First-principles data

Sr2TiPbO6 (Amm2), at 12 GPa | MS2 | average electron effective mass 0.26 m0
orthorhombic CdPb$_2$As$_2$ (#36) | TPSS | harmonic average of the effective mass of holes over crystal directions 0.266 m0
rhombohedral MnGe$_3$SSe$_3$ (#160) | DFT (PBEsol) | max. atomic spin moment m$_s$ 4.357 μ_B
cubic thallium monoselenide (TlSe) (#216) | DFT (r2SCAN) | cell volume per atom 36.7 A^3/atom [experimental value: TlSe (I4/mcm): volume 28.02 Å³/atom (diffraction)]
orthorhombic ReNb$_2$WS$_8$ (#25) | GFN1-xTB (tight binding) (remark: doubtful: it relaxed to a cell whose proportions differ from the given one's by over 8%) | N(E) within ~0.4 eV of E$_F$ 0.427 states/eV per atom
trigonal Zn$_5$CdS$_4$Se$_2$ (#156) | PBEsol+D3(BJ) | harmonic average of the effective mass of holes over crystal directions 0.314 m0
rhombohedral LuAP (LuAlO$_3$) (#160) | hybrid DFT (HSE06) | calculated minimum direct energy gap 5.602 eV
BeZn2S2Se (P3m1) | GLLB-SC | harmonic average of the effective mass of holes over crystal directions 0.400 m0
cubic NiTaSi (#216) | LAK | cell volume per atom 15.3 A^3/atom
MoP (P-6m2), +2.4% biaxial strain in the (0001) plane | PET-OMat-S (machine-learned potential) | cell volume per atom 15.0 A^3/atom [experimental value: unstrained MoP (P-6m2): volume 14.35 Å³/atom (diffraction)]
tetragonal TaAlPb$_2$O$_6$ (#123), +1.5% shear strain between [001] and [110] | DFT (PBEsol) | strain energy 0.927 meV per atom | shear stress component 1.629 GPa
tetragonal In$_2$Cu$_9$Gd (#127) | PBE+U | max. atomic spin moment m$_s$ 6.930 μ_B
cubic cesium lead tribromide, +3% uniaxial strain along [110], other dimensions held | DFT (PBEsol) | strain energy 3.400 meV per atom | tension-positive uniaxial stress 0.915 GPa
monoclinic titanium orthosilicate (TiSiO$_4$) (#3), +1.6% uniaxial strain along [010] | DFT (PBEsol) | calculated minimum direct energy gap 3.963 eV
trigonal lanthanum yttrium oxide (LaYO$_3$) (#156), +2.25% biaxial strain in the (10-10) plane | HSE06@PBE | calculated minimum direct energy gap 6.182 eV
L10 NiFe | SevenNet-l3i5 (machine-learned potential) (remark: without LO-TO splitting) | highest Γ-point phonon frequency 236 cm⁻¹